- HgCuSBr (space group Pmma, orthorhombic): PBE cell parameter a 10.13 angstrom, b-axis lattice constant 4.133 angstrom, unit-cell parameter c 9.635 angstrom, density 6.194 g/cc, average nearest-neighbor distance ⟨d<sub>NN</sub>⟩ 2.410 angstrom, distance from copper to the closest atom in its first coordination shell 2.278 angstrom; vs experimental value: a = 10.009, b = 4.138, c = 9.184 Å (diffraction, on the paper's own axes); HgCuSBr (orthorhombic): density 6.62 g/cm³ (203 K, calculated from X-ray cell)
- Ni<sub>12</sub>Nd<sub>2</sub>P<sub>7</sub> (space group P-6, hexagonal): PBE cell parameter a 9.079 angstrom, unit-cell parameter c 3.744 angstrom
- LuGdO<sub>3</sub> (space group P3m1, trigonal): PBEsol cell parameter a 3.618 angstrom, unit-cell parameter c 5.746 angstrom, density 9.691 g/cc, average nearest-neighbor distance ⟨d<sub>NN</sub>⟩ 2.237 angstrom
- VZrHfTe<sub>6</sub> (space group P3m1, trigonal): PBE+D3(BJ) cell parameter a 3.790 angstrom, unit-cell parameter c 19.27 angstrom, density 7.526 g/cc, average nearest-neighbor distance ⟨d<sub>NN</sub>⟩ 2.814 angstrom
- FeCaOS (space group Cmc2<sub>1</sub>, orthorhombic), -0.5% biaxial strain in the (001) plane: PBE cell parameter a 3.727 angstrom, b-axis lattice constant 6.483 angstrom, unit-cell parameter c 11.15 angstrom, density 3.550 g/cc, average nearest-neighbor distance ⟨d<sub>NN</sub>⟩ 2.078 angstrom, distance from oxygen to the closest atom in its first coordination shell 1.881 angstrom
- AlBiO<sub>3</sub> (space group R3c, rhombohedral), at 5 GPa: PBEsol cell parameter a 5.316 angstrom, unit-cell parameter c 13.05 angstrom, density 8.856 g/cc, average nearest-neighbor distance ⟨d<sub>NN</sub>⟩ 1.967 angstrom, mean bond length between the Al site and its 6 nearest neighbours 1.902 angstrom; vs experimental value: AlBiO3 (R3c) at ambient pressure: a = 5.375, c = 13.391 Å (powder); AlBiO3 (perovskite, R3c) at ambient pressure: density 8.201 g/cm³ (from unit-cell volume)
- α-zirconium: PBE cell parameter a 3.231 angstrom, unit-cell parameter c 5.179 angstrom, density 6.471 g/cc, average nearest-neighbor distance ⟨d<sub>NN</sub>⟩ 3.191 angstrom, distance from zirconium to the closest atom in its first coordination shell 3.191 angstrom, maximum distance from Zr to its first-shell neighbors 3.231 angstrom; vs experimental value: a = 3.231, c = 5.148 Å (α, hcp, 298 K), density 6.52 g/cm³ (hexagonal, single crystal, 298 K)
- monoclinic sodium carbonate, +1.2% biaxial strain in the (100) plane: PBE cell parameter a 8.891 angstrom, b-axis lattice constant 5.404 angstrom, unit-cell parameter c 6.217 angstrom, density 2.411 g/cc, average nearest-neighbor distance ⟨d<sub>NN</sub>⟩ 1.695 angstrom, distance from sodium to the closest atom in its first coordination shell 2.349 angstrom; vs experimental value: Na2CO3 (C2/m): a = 8.92, b = 5.245, c = 6.05 Å (single crystal, 295 K, single-crystal X-ray diffraction, on the paper's own axes); unstrained Na2CO3 (C2/m): density 2.533 g/cm³
- ordered Cd<sub>0.75</sub>Zn<sub>0.25</sub>Se (space group Cm, monoclinic), -2% biaxial strain in the (010) plane: PBEsol cell parameter a 15.33 angstrom, b-axis lattice constant 4.313 angstrom, unit-cell parameter c 7.173 angstrom, density 5.684 g/cc, average nearest-neighbor distance ⟨d<sub>NN</sub>⟩ 2.525 angstrom, distance from cadmium to the closest atom in its first coordination shell 2.586 angstrom
- ordered ZrGe<sub>0.5</sub>Si<sub>0.5</sub>O<sub>4</sub> (space group P3, trigonal), +0.75% uniaxial strain along [11-20]: PBEsol cell parameter a 5.862 angstrom, unit-cell parameter c 9.655 angstrom, density 2.365 g/cc, average nearest-neighbor distance ⟨d<sub>NN</sub>⟩ 1.728 angstrom, distance from germanium to the closest atom in its first coordination shell 1.741 angstrom, maximum distance from Ge to its first-shell neighbors 1.742 angstrom
- CuCdCeO<sub>4</sub> (space group I4mm, tetragonal), +0.5% uniaxial strain along [110]: r2SCAN cell parameter a 3.882 angstrom, unit-cell parameter c 11.68 angstrom, density 7.176 g/cc, average nearest-neighbor distance ⟨d<sub>NN</sub>⟩ 2.121 angstrom, distance from copper to the closest atom in its first coordination shell 1.945 angstrom, maximum distance from Cu to its first-shell neighbors 1.945 angstrom
- ordered PbHf<sub>0.5</sub>Ti<sub>0.5</sub>O<sub>3</sub> (space group Pmm2, orthorhombic): PBEsol cell parameter a 4.024 angstrom, b-axis lattice constant 7.945 angstrom, unit-cell parameter c 4.202 angstrom, density 9.105 g/cc, average nearest-neighbor distance ⟨d<sub>NN</sub>⟩ 2.041 angstrom, minimum Pb–neighbor distance d<sub>min</sub> 2.473 angstrom
- ordered Cd<sub>0.5</sub>Zn<sub>0.5</sub>Se<sub>0.5</sub>Te<sub>0.5</sub> (space group I-4m2, tetragonal): PBE cell parameter a 8.725 angstrom, unit-cell parameter c 12.48 angstrom, density 5.374 g/cc, average nearest-neighbor distance ⟨d<sub>NN</sub>⟩ 2.619 angstrom
- ordered Ba<sub>0.5</sub>Sr<sub>0.5</sub>ZrO<sub>3</sub> (space group Amm2, orthorhombic), -3% biaxial strain in the (100) plane: PBEsol cell parameter a 8.439 angstrom, b-axis lattice constant 5.701 angstrom, unit-cell parameter c 5.717 angstrom, density 6.078 g/cc, average nearest-neighbor distance ⟨d<sub>NN</sub>⟩ 2.203 angstrom, distance from oxygen to the closest atom in its first coordination shell 2.019 angstrom
- RuSrBaO<sub>4</sub> (space group I4mm, tetragonal): PBEsol cell parameter a 3.891 angstrom, unit-cell parameter c 13.10 angstrom, density 6.533 g/cc, average nearest-neighbor distance ⟨d<sub>NN</sub>⟩ 2.158 angstrom, distance from ruthenium to the closest atom in its first coordination shell 1.946 angstrom, maximum distance from Ru to its first-shell neighbors 2.107 angstrom
- InSb<sub>3</sub>Se<sub>2</sub>Te<sub>4</sub> (space group Cm, monoclinic): PBE+D3(BJ) cell parameter a 19.66 angstrom, b-axis lattice constant 4.205 angstrom, unit-cell parameter c 7.208 angstrom, density 6.457 g/cc, average nearest-neighbor distance ⟨d<sub>NN</sub>⟩ 2.885 angstrom, lattice parameter β (conventional cell) 97.41 degrees
- ZrTmSb (space group I4/mmm, tetragonal): PBEsol cell parameter a 4.271 angstrom, unit-cell parameter c 16.31 angstrom, density 8.529 g/cc, average nearest-neighbor distance ⟨d<sub>NN</sub>⟩ 3.051 angstrom, distance from thulium to the closest atom in its first coordination shell 3.092 angstrom, maximum distance from Tm to its first-shell neighbors 3.159 angstrom; vs experimental value: a = 4.174 Å (powder X-ray diffraction)
- ordered Ga<sub>0.25</sub>Al<sub>0.75</sub>N (space group P-43m, cubic): PBE cell parameter a 4.439 angstrom, density 3.925 g/cc, average nearest-neighbor distance ⟨d<sub>NN</sub>⟩ 1.915 angstrom
- MgSr<sub>2</sub>B<sub>2</sub>O<sub>6</sub> (space group C2/m, monoclinic), +0.75% biaxial strain in the (010) plane: PBE cell parameter a 9.194 angstrom, b-axis lattice constant 5.175 angstrom, unit-cell parameter c 6.242 angstrom, density 4.046 g/cc, average nearest-neighbor distance ⟨d<sub>NN</sub>⟩ 1.678 angstrom, distance from oxygen to the closest atom in its first coordination shell 1.384 angstrom; vs experimental value: MgSr2B2O6 (C2/m): a = 9.046, b = 5.158, c = 6.103 Å (single crystal, 113 K, single-crystal X-ray diffraction, on the paper's own axes)
- Pt3In2 (space group P63/mmc), -0.75% uniaxial strain along [0001]: PBEsol cell parameter a 5.591 angstrom, unit-cell parameter c 13.62 angstrom, density 14.68 g/cc, average nearest-neighbor distance ⟨d<sub>NN</sub>⟩ 2.737 angstrom, distance from indium to the closest atom in its first coordination shell 2.722 angstrom, maximum distance from In to its first-shell neighbors 2.883 angstrom; vs experimental value: unstrained Pt3In2 (hexagonal Pt3Tl2 type, P63/mmc): a = 5.576, c = 13.692 Å (300 K, x-ray powder diffraction)
- D019 GaTi<sub>3</sub> (space group P6<sub>3</sub>/mmc, hexagonal), +0.75% biaxial strain in the (0001) plane: PBEsol cell parameter a 5.662 angstrom, unit-cell parameter c 4.575 angstrom, density 5.577 g/cc, average nearest-neighbor distance ⟨d<sub>NN</sub>⟩ 2.776 angstrom, distance from gallium to the closest atom in its first coordination shell 2.791 angstrom, maximum distance from Ga to its first-shell neighbors 2.831 angstrom; vs experimental value: unstrained GaTi3 (D0_19 (Ni3Sn type), P63/mmc): a = 5.76 Å
- HfSnS2Se2 (space group P3m1), -0.75% uniaxial strain along [11-20]: r2SCAN+D3(BJ) cell parameter a 3.713 angstrom, unit-cell parameter c 12.27 angstrom, density 5.910 g/cc, average nearest-neighbor distance ⟨d<sub>NN</sub>⟩ 2.599 angstrom, distance from hafnium to the closest atom in its first coordination shell 2.544 angstrom, maximum distance from Hf to its first-shell neighbors 2.674 angstrom
- ordered Mn<sub>3</sub>In<sub>0.5</sub>Ga<sub>0.5</sub>C (space group Fm-3m, cubic), no spin: PBEsol cell parameter a 7.574 angstrom, density 8.226 g/cc, average nearest-neighbor distance ⟨d<sub>NN</sub>⟩ 2.050 angstrom
- In<sub>6</sub>Se<sub>7</sub> (space group P2<sub>1</sub>/m, monoclinic), -2% uniaxial strain along [100]: PBE cell parameter a 9.427 angstrom, b-axis lattice constant 4.161 angstrom, unit-cell parameter c 18.23 angstrom, density 5.868 g/cc, average nearest-neighbor distance ⟨d<sub>NN</sub>⟩ 2.752 angstrom, distance from indium to the closest atom in its first coordination shell 2.674 angstrom; vs experimental value: In6Se7 (P21/m): a = 9.433, b = 4.068 Å (300 K, powder X-ray diffraction, on the paper's own axes)